Simulation summary

NbW2CrN2 [No. 99] by PBEsol+DMFT -> largest lasting moment of a d shell in the paramagnet 0.087 μB, largest instantaneous moment of a d shell 1.799 μB, mass enhancement of the quasiparticles 1.077
Ba5YC6 [No. 12], uniaxially strained by +1.5% along [010], zero transverse strain by PBEsol -> computed band gap 0.00 eV
Al3B5N8 [No. 187], at 2 GPa by r²SCAN+D3(BJ) (remark: doubtful: the cells may differ in a second way, such as a distortion that only some of them made, so their differences needn't come from the stated change) -> computed band gap 0.17 eV
ScGa2Al2 [No. 139], fixed YbGa2Al2 cell by r2SCAN -> density of states within about 0.2 eV of the Fermi level 0.531 states/eV per atom, elastic constant C11 63.24 GPa, elastic constant C12 65.96 GPa, elastic constant C13 44.45 GPa, elastic constant C33 132.6 GPa, elastic constant C44 -5.70 GPa
Hg4SnTe4Se [Cm] by PBEsol -> volume 33.8 Å³/atom
wurtz-kesterite Ag2ZnSiS4, at 3 GPa by PET-MAD-S 1.6 (machine-learned potential) -> volume 20.0 Å³/atom
Ta5Nb [No. 164], uniaxially strained by +1.5% along [0001], zero transverse strain by r2SCAN -> computed band gap 0.00 eV
ordered Cd0.25Zn0.75Se0.75Te0.25 [No. 160] by r2SCAN -> computed band gap 1.03 eV
Ba2WO5 [No. 62], +0.75% shear, axes [001] and [100] by CAM-B3LYP -> computed smallest direct gap 7.550 eV [measured: unstrained Ba2WO5 (Pnma): band gap 3.9 eV (powder, UV-vis diffuse reflectance)]
Mg5PdIn2 [No. 139], +1% biaxial strain in (001), no Poisson relaxation by r2SCAN -> mean distance to the nearest neighbour 3.046 Å, shortest distance from Mg to its first shell of neighbours 3.046 Å, longest distance from Mg to its first shell of neighbours 3.134 Å
Rh2Pd2SbAs [P4mm], +2% uniaxial strain along [110] by HSE06 -> density of states within about 0.2 eV of the Fermi level 0.125 states/eV per atom
α-copper gallium oxide by AM05 (remark: doubtful) -> hole mass (harmonic mean over directions) 1.066 m_e
CdOsBr6 [R-3] by SevenNet-0 (machine-learned potential) -> volume 30.1 Å³/atom
GeSi2 [P-3m1] by PBEsol -> formation energy 0.03 eV/atom
MgCoPb [No. 129] by PBEsol+DMFT -> largest lasting moment of a d shell in the paramagnet 0.311 μB, largest instantaneous moment of a d shell 1.397 μB, mass enhancement of the quasiparticles 1.476
SrSnP2O8 [C2/m] by SevenNet-l3i5 (machine-learned potential) (remark: without LO-TO splitting) -> highest zone-center phonon 1138 cm-1